{"compound": "Sc2InAlN4", "space_group": "Pmmm", "system": "under 10 GPa", "method": "GGA-PBE", "computed band gap [eV]": 0.81}
{"compound": "GaBNAs", "space_group": "P-6m2", "system": "under 1 GPa", "method": "PBE+D3(BJ)", "mean atomic volume [A^3/atom]": 16.4}
{"compound": "Al3BN4", "space_group": "P-43m", "method": "GGA-PBEsol", "computed band gap [eV]": 3.24}
{"compound": "P-aurous bromide", "system": "-1.5% strain applied along the [100] axis", "method": "revPBE+D3(BJ)", "average electron effective mass [m₀]": 0.61}
{"compound": "lutetium nickel borocarbide (LuNi2B2C)", "space_group": "I4/mmm", "system": "(110)-plane biaxial strain: +1.2%", "method": "GGA-PBEsol", "D(E) averaged from about 0.2 eV below to about 0.2 eV above EF [states/eV per atom]": 0.488, "energy difference ΔE with respect to the unstrained lattice [meV/atom]": 3.812, "mean in-plane stress σ∥ (positive = tensile) [GPa]": 5.091}
{"compound": "cubic SrRuO3", "space_group": "Pm-3m", "measured": "SrRuO3 (Pnma): volume 12.08 Å³/atom (diffraction)", "method": "GGA-PBE", "remark": "not the ground state", "mean atomic volume [A^3/atom]": 12.5}
{"compound": "zinc germanium dinitride (ZnGeN2)", "space_group": "R-3m", "measured": "ZnGeN2 (Pna21): highest zone-centre phonon 785.9 cm⁻¹ (single crystal, polarized micro-Raman)", "method": "vdW-DF2", "remark": "without LO-TO splitting", "highest Γ-point phonon frequency [1/cm]": 547}
{"compound": "monoclinic tungsten diphosphide", "method": "GGA-PBE", "formation energy [eV atom⁻¹]": -0.38}
{"compound": "Ge2Sc2Te5", "space_group": "P-3m1", "method": "GW (G0W0 from PBE)", "computed band gap [eV]": 1.03}
{"compound": "Pd3Ni5Si8", "space_group": "Pm", "method": "GGA-PBE", "formation energy [eV atom⁻¹]": -0.49}
{"compound": "Li2TaNbO6", "space_group": "R3", "system": "+2.4% shear strain between [0001] and [1-100]", "method": "GGA-PBE", "energy difference ΔE with respect to the unstrained lattice [meV/atom]": 0.306, "stress in shear [GPa]": 0.347}
{"compound": "cubic perovskite barium zirconium oxide", "system": "-0.5% strain applied along the [111] axis", "measured": "unstrained BaZrO3 (cubic perovskite, Pm-3m): smallest direct gap 4.89 eV (UV-visible transmittance)", "method": "GGA-PBE", "computed smallest direct gap [eV]": 3.335}